Calculated properties

## Hf2TiVO8 (space group No. 8)
DFT (r2SCAN) results
maximum site-projected spin moment: 1.012 μB

## niobium phosphide (space group No. 225)
SevenNet-l3i5 (machine-learned potential) results
B_0: 151 GPa
lab value: NbP (I41md): bulk modulus 207 GPa (synchrotron XRD in a diamond anvil cell)